C12H6F4 (P-1): calculated and measured properties

Volume: calculated: r2SCAN+rVV10 10.23 Å³/atom | measured: 11.05 Å³/atom (150 K, diffraction)